Li6PbSi (P4/mmm), compare: mixture by DFT (PBE) → PBE-optimized volume 16.54 Å3/atom, ΔE$_f$ (PBE) -0.271 eV/atom
Li6Ba2Au (P4mm), compare: mixture by DFT (PBE) → PBE-optimized volume 29.10 Å3/atom, ΔE$_f$ (PBE) -0.150 eV/atom
TaNb$_2$O$_3$ (P4/mmm), compare: mixture by DFT (PBE) → PBE-optimized volume 12.65 Å3/atom, ΔE$_f$ (PBE) -1.999 eV/atom
LaNiSb (P63/mmc), compare: mixture by DFT (PBE) → PBE-optimized volume 23.99 Å3/atom, ΔE$_f$ (PBE) -0.877 eV/atom
Mg3In (Fm-3m), compare: structure by DFT (PBE) → PBE-optimized volume 22.92 Å3/atom, ΔE$_f$ (PBE) -0.037 eV/atom
BaGe(BO$_3$)$_2$ (R-3), compare: mixture by DFT (PBE) → PBE-optimized volume 12.10 Å3/atom, ΔE$_f$ (PBE) -2.353 eV/atom
Sr(N3)2 (Fddd), compare: mixture by DFT (PBE) → PBE-optimized volume 15.57 Å3/atom, ΔE$_f$ (PBE) -0.157 eV/atom; vs expt.: formation enthalpy 1.7 kcal/mol
ThCl4 (I41/amd), compare: structure by DFT (PBE) → PBE-optimized volume 28.45 Å3/atom, ΔE$_f$ (PBE) -2.215 eV/atom; vs expt.: volume 26.98 Å³/atom (diffraction), formation enthalpy -284.9 kcal/mol (298 K)
CaNiH$_3$ (Pm-3m), compare: mixture by DFT (PBE) → PBE-optimized volume 8.77 Å3/atom, ΔE$_f$ (PBE) -0.461 eV/atom; vs expt.: volume 8.96 Å³/atom (diffraction)
CdCN$_2$ (R-3m), compare: mixture by DFT (PBE) → PBE-optimized volume 13.68 Å3/atom, ΔE$_f$ (PBE) 0.113 eV/atom; vs expt.: volume 13.10 Å³/atom (diffraction)
CaBeGe (P4/nmm), compare: mixture by DFT (PBE) → PBE-optimized volume 18.79 Å3/atom, ΔE$_f$ (PBE) -0.377 eV/atom
half-Heusler YNiBi, compare: mixture by DFT (PBE) → PBE-optimized volume 22.81 Å3/atom, ΔE$_f$ (PBE) -0.692 eV/atom